{"compound": "tetragonal TaNb2", "space_group": "I4/mmm, No. 139", "system": "cell parameters taken from TaMo2", "method": "MACE-MPA-0 (machine-learned potential)", "shear modulus (Hill average) [GPa]": 38.17, "Young's modulus (Hill average) [GPa]": 110.2, "elastic constant C11 [GPa]": 417.1, "elastic constant C12 [GPa]": 287.3, "elastic constant C13 [GPa]": 284.3, "elastic constant C33 [GPa]": 401.1}
{"compound": "orthorhombic HInO2", "space_group": "Pmn2_1, No. 31", "method": "PET-OMAD-S (machine-learned potential)", "shear modulus (Hill average) [GPa]": 67.15, "Young's modulus (Hill average) [GPa]": 171.8, "Poisson's ratio (Hill average)": 0.279, "longitudinal speed of sound in a polycrystal [km/s]": 5.960, "transverse speed of sound in a polycrystal [km/s]": 3.297, "elastic Debye temperature [K]": 508.7}
{"compound": "B2 AlIr", "method": "DFT (PBEsol)", "shear modulus (Hill average) [GPa]": 101.2, "Young's modulus (Hill average) [GPa]": 267.4, "elastic constant C11 [GPa]": 333.3, "elastic constant C12 [GPa]": 207.6, "elastic constant C44 [GPa]": 139.2, "Poisson's ratio (Hill average)": 0.321}
{"compound": "tetragonal Nb4CN2", "space_group": "I4/mmm, No. 139", "method": "PET-MAD-S 1.6 (machine-learned potential)", "shear modulus (Hill average) [GPa]": 101.0, "Young's modulus (Hill average) [GPa]": 264.9, "elastic constant C11 [GPa]": 482.6, "elastic constant C12 [GPa]": 106.4, "elastic constant C13 [GPa]": 138.5, "elastic constant C33 [GPa]": 380.9}
{"compound": "tetragonal Ga4PAsSb2", "space_group": "I-42m, No. 121", "method": "PET-OMat-S+D3(BJ) (machine-learned potential)", "shear modulus (Hill average) [GPa]": 35.82, "Young's modulus (Hill average) [GPa]": 89.54, "elastic constant C11 [GPa]": 93.19, "elastic constant C12 [GPa]": 45.49, "elastic constant C13 [GPa]": 42.00, "elastic constant C33 [GPa]": 91.55}
{"compound": "SrGaGeH", "space_group": "P3m1", "method": "DFT (PBEsol)", "shear modulus (Hill average) [GPa]": 42.78, "Young's modulus (Hill average) [GPa]": 100.9, "elastic constant C11 [GPa]": 142.5, "elastic constant C12 [GPa]": 33.25, "elastic constant C13 [GPa]": 22.68}
{"compound": "cubic AlIn3Sb4", "space_group": "P-43m, No. 215", "method": "PET-OMAD-S (machine-learned potential)", "shear modulus (Hill average) [GPa]": 21.80, "Young's modulus (Hill average) [GPa]": 55.74, "highest zone-centre vibration of the computed cell [cm⁻¹]": 285.3, "energy of mixing from AlSb and InSb in the F-43m structure [meV/atom]": 6.229, "Poisson's ratio (Hill average)": 0.278, "Vickers hardness (empirical estimate) [GPa]": 3.292}
{"compound": "rhombohedral RbYS2", "space_group": "R-3m, No. 166", "method": "PET-OMAD-S (machine-learned potential)", "shear modulus (Hill average) [GPa]": 27.22, "Young's modulus (Hill average) [GPa]": 67.79, "elastic constant C11 [GPa]": 86.39, "elastic constant C12 [GPa]": 23.78, "elastic constant C13 [GPa]": 25.30, "elastic constant C33 [GPa]": 78.00}
{"compound": "trigonal CdZnSSe", "space_group": "P3m1, No. 156", "method": "DFT (PBEsol)", "shear modulus (Hill average) [GPa]": 21.44, "Young's modulus (Hill average) [GPa]": 57.75, "elastic constant C11 [GPa]": 91.26, "elastic constant C12 [GPa]": 49.69, "elastic constant C13 [GPa]": 42.76}
{"compound": "B2 MgAg", "method": "PET-OMAD-S (machine-learned potential)", "shear modulus (Hill average) [GPa]": 27.13, "Young's modulus (Hill average) [GPa]": 71.72, "elastic constant C11 [GPa]": 80.30, "elastic constant C12 [GPa]": 60.40, "elastic constant C44 [GPa]": 51.66, "Poisson's ratio (Hill average)": 0.322, "experiment": "C11 = 83.8 GPa (single crystal, 300 K, ultrasonic pulse-echo), C12 = 59.3 GPa (beta', single crystal, 77 K), C44 = 47.55 GPa (beta', single crystal, 300 K)"}
{"compound": "chalcopyrite lithium gallium telluride", "method": "PET-OMAD-S (machine-learned potential)", "shear modulus (Hill average) [GPa]": 11.51, "Young's modulus (Hill average) [GPa]": 30.35, "elastic constant C11 [GPa]": 36.96, "elastic constant C12 [GPa]": 19.07, "elastic constant C13 [GPa]": 25.20, "elastic constant C33 [GPa]": 40.10}
{"compound": "In2GaAlN4", "space_group": "P-42m", "method": "PET-OMAD-S (machine-learned potential)", "shear modulus (Hill average) [GPa]": 75.69, "Young's modulus (Hill average) [GPa]": 195.8, "elastic constant C11 [GPa]": 215.4, "elastic constant C12 [GPa]": 129.5, "elastic constant C13 [GPa]": 126.0, "elastic constant C33 [GPa]": 228.6}
{"compound": "B1 scandium antimonide", "system": "at a pressure of 3 GPa", "method": "PET-OMAD-S (machine-learned potential)", "shear modulus (Hill average) [GPa]": 38.75, "Young's modulus (Hill average) [GPa]": 100.6, "elastic constant C11 [GPa]": 201.5, "elastic constant C12 [GPa]": 23.82, "elastic constant C44 [GPa]": 20.53, "Poisson's ratio (Hill average)": 0.298}
{"compound": "alpha-cesium chloride", "space_group": "Pm-3m, No. 221", "system": "at a pressure of 6 GPa", "method": "DFT-LDA", "shear modulus (Hill average) [GPa]": 25.45, "Young's modulus (Hill average) [GPa]": 65.78, "elastic constant C11 [GPa]": 75.08, "elastic constant C12 [GPa]": 41.73, "elastic constant C44 [GPa]": 33.78, "experiment": "CsCl (CsCl type, Pm-3m) at ambient pressure: C12 = 8.82 GPa (single crystal, 298 K); CsCl (Pm-3m) at ambient pressure: shear modulus = 10 GPa, Young's modulus = 25 GPa, C11 = 36.44 GPa (single crystal, 298 K), C44 = 8.08 GPa (single crystal, 300 K)"}
{"compound": "tetragonal Zr2VCN2", "space_group": "I4mm, No. 107", "method": "PET-OMAD-S (machine-learned potential)", "shear modulus (Hill average) [GPa]": 140.3, "Young's modulus (Hill average) [GPa]": 351.9, "elastic constant C11 [GPa]": 426.8, "elastic constant C12 [GPa]": 185.4, "elastic constant C13 [GPa]": 101.7, "elastic constant C33 [GPa]": 513.5}
{"compound": "Mg4Ag4Sb3As", "space_group": "P-43m", "method": "PET-OMAD-S (machine-learned potential)", "shear modulus (Hill average) [GPa]": 11.42, "Young's modulus (Hill average) [GPa]": 32.36, "highest zone-centre vibration of the computed cell [cm⁻¹]": 211.7, "energy of mixing from MgAgSb and MgAgAs in the F-43m structure [meV/atom]": 6.580, "Poisson's ratio (Hill average)": 0.417, "longitudinal speed of sound in a polycrystal [km/s]": 3.619}
{"compound": "hexagonal YSeH", "space_group": "P-6m2, No. 187", "method": "DFT (PBEsol)", "shear modulus (Hill average) [GPa]": 70.62, "Young's modulus (Hill average) [GPa]": 168.2, "elastic constant C11 [GPa]": 183.2, "elastic constant C12 [GPa]": 51.03, "elastic constant C13 [GPa]": 38.90}
{"compound": "alpha-magnesium bismuthide", "space_group": "P-3m1, No. 164", "method": "DFT (PBEsol)", "shear modulus (Hill average) [GPa]": 15.50, "Young's modulus (Hill average) [GPa]": 41.22, "elastic constant C11 [GPa]": 64.03, "elastic constant C12 [GPa]": 35.65, "elastic constant C13 [GPa]": 22.68, "elastic constant C33 [GPa]": 72.89, "experiment": "shear modulus = 13.4 GPa (resonant ultrasound spectroscopy), Young's modulus = 36 GPa (by resonant ultrasound spectroscopy)"}
{"compound": "NaCl-type potassium bromide", "method": "DFT (PBEsol)", "shear modulus (Hill average) [GPa]": 8.32, "Young's modulus (Hill average) [GPa]": 21.28, "elastic constant C12 [GPa]": 4.81, "elastic constant C44 [GPa]": 4.95, "Poisson's ratio (Hill average)": 0.279, "experiment": "shear modulus = 7.9 GPa (rock salt, single crystal, 300 K, Hill average of single-crystal constants, ultrasonic pulse), Young's modulus = 26.9 GPa (cubic, single crystal), C12 = 5.8 GPa (cubic, single crystal, 298 K), C44 = 5.05 GPa (adiabatic), Poisson's ratio = 0.28 (polycrystal, 298 K)"}
{"compound": "rhombohedral Zr2NbB6", "space_group": "R-3m, No. 166", "method": "PET-OMAD-S (machine-learned potential)", "shear modulus (Hill average) [GPa]": 199.5, "Young's modulus (Hill average) [GPa]": 461.2, "highest zone-centre vibration of the computed cell [cm⁻¹]": 754.7, "energy of mixing from ZrB2 and NbB2 in the P6/mmm structure [meV/atom]": -12.24, "Poisson's ratio (Hill average)": 0.156, "longitudinal speed of sound in a polycrystal [km/s]": 8.697}
{"compound": "tetragonal InAl2NAs2", "space_group": "I-4m2, No. 119", "method": "DFT (PBEsol)", "shear modulus (Hill average) [GPa]": 35.28, "Young's modulus (Hill average) [GPa]": 93.04, "elastic constant C11 [GPa]": 148.3, "elastic constant C12 [GPa]": 71.85, "elastic constant C13 [GPa]": 65.74, "elastic constant C33 [GPa]": 92.55}
{"compound": "Li3Sb", "space_group": "Fm-3m", "method": "PET-OMAD-S (machine-learned potential)", "shear modulus (Hill average) [GPa]": 22.62, "Young's modulus (Hill average) [GPa]": 55.14, "elastic constant C11 [GPa]": 43.27, "elastic constant C12 [GPa]": 27.42, "elastic constant C44 [GPa]": 44.10, "Poisson's ratio (Hill average)": 0.219}
{"compound": "zinc-blende ZnSe", "method": "PET-OMAD-S (machine-learned potential)", "shear modulus (Hill average) [GPa]": 27.90, "Young's modulus (Hill average) [GPa]": 72.82, "elastic constant C11 [GPa]": 85.20, "elastic constant C12 [GPa]": 50.91, "elastic constant C44 [GPa]": 38.65, "Poisson's ratio (Hill average)": 0.305, "experiment": "shear modulus = 29.1 GPa, Young's modulus = 69.6 GPa, C11 = 85.9 GPa (298 K), C12 = 49 GPa (sphalerite, single crystal), C44 = 40.6 GPa (298 K), Poisson's ratio = 0.28 (zinc blende)"}
{"compound": "rhombohedral TaNbC2", "space_group": "R-3m, No. 166", "method": "PET-OMAD-S (machine-learned potential)", "shear modulus (Hill average) [GPa]": 143.6, "Young's modulus (Hill average) [GPa]": 369.7, "elastic constant C11 [GPa]": 474.1, "elastic constant C12 [GPa]": 178.0, "elastic constant C13 [GPa]": 220.2, "elastic constant C33 [GPa]": 423.7}
{"compound": "hcp titanium", "method": "PET-OMAD-S (machine-learned potential)", "shear modulus (Hill average) [GPa]": 47.73, "Young's modulus (Hill average) [GPa]": 124.9, "elastic constant C11 [GPa]": 174.6, "elastic constant C12 [GPa]": 79.08, "elastic constant C13 [GPa]": 68.97, "elastic constant C33 [GPa]": 195.8, "experiment": "shear modulus = 46 GPa (ultrasonic pulse-echo), Young's modulus = 106 GPa (99.8-99.9% pure), C11 = 162 GPa (hcp, single crystal), C12 = 92 GPa (hcp, single crystal, 298 K), C13 = 69 GPa (hcp alpha, single crystal, ultrasonic), C33 = 181 GPa (α (hcp), single crystal, 298 K)"}
{"compound": "delafossite CuGaO2", "space_group": "R-3m", "method": "DFT (PBEsol)", "shear modulus (Hill average) [GPa]": 61.75, "Young's modulus (Hill average) [GPa]": 164.9, "elastic constant C11 [GPa]": 243.4, "elastic constant C12 [GPa]": 87.19, "elastic constant C13 [GPa]": 107.1}
{"compound": "layered α-lithium aluminate", "system": "+1.12% shear, axes [0001] and [1-100]", "method": "DFT (PBEsol)", "shear modulus (Hill average) [GPa]": 107.2, "Young's modulus (Hill average) [GPa]": 258.9, "energy relative to the unstrained cell [meV/atom]": 0.206, "shear stress [GPa]": 0.734, "Poisson's ratio (Hill average)": 0.208}
{"compound": "cubic ScTi3Ru4", "space_group": "Im-3m, No. 229", "method": "PET-OMAD-S (machine-learned potential)", "shear modulus (Hill average) [GPa]": 90.14, "Young's modulus (Hill average) [GPa]": 233.5, "highest zone-centre vibration of the computed cell [cm⁻¹]": 310.1, "energy of mixing from ScRu and TiRu in the Pm-3m structure [meV/atom]": -12.91, "Poisson's ratio (Hill average)": 0.295, "longitudinal speed of sound in a polycrystal [km/s]": 6.038}
{"compound": "tetragonal InAl2PAs2", "space_group": "I-4m2, No. 119", "method": "PET-OMat-S+D3(BJ) (machine-learned potential)", "shear modulus (Hill average) [GPa]": 34.56, "Young's modulus (Hill average) [GPa]": 89.16, "elastic constant C11 [GPa]": 126.3, "elastic constant C12 [GPa]": 32.53, "elastic constant C13 [GPa]": 55.21, "elastic constant C33 [GPa]": 98.07}
{"compound": "rhombohedral magnesium germanium nitride (MgGeN2)", "space_group": "R3m, No. 160", "system": "biaxial ε∥ = +1.2%, (0001) plane", "method": "DFT (PBEsol)", "shear modulus (Hill average) [GPa]": 68.43, "Young's modulus (Hill average) [GPa]": 174.1, "elastic constant C11 [GPa]": 239.1, "elastic constant C12 [GPa]": 82.71, "elastic constant C13 [GPa]": 54.61, "elastic constant C33 [GPa]": 284.3}
{"compound": "trigonal ScYAlN3", "space_group": "P3m1, No. 156", "method": "DFT (PBEsol)", "shear modulus (Hill average) [GPa]": 122.8, "Young's modulus (Hill average) [GPa]": 306.6, "elastic constant C11 [GPa]": 371.9, "elastic constant C12 [GPa]": 131.2, "elastic constant C13 [GPa]": 97.87}
{"compound": "tetragonal Ti2AgAl", "space_group": "I4/mmm, No. 139", "method": "PET-OMat-S (machine-learned potential)", "shear modulus (Hill average) [GPa]": 36.96, "Young's modulus (Hill average) [GPa]": 99.42, "elastic constant C11 [GPa]": 140.8, "elastic constant C12 [GPa]": 78.13, "elastic constant C13 [GPa]": 95.83, "elastic constant C33 [GPa]": 144.4}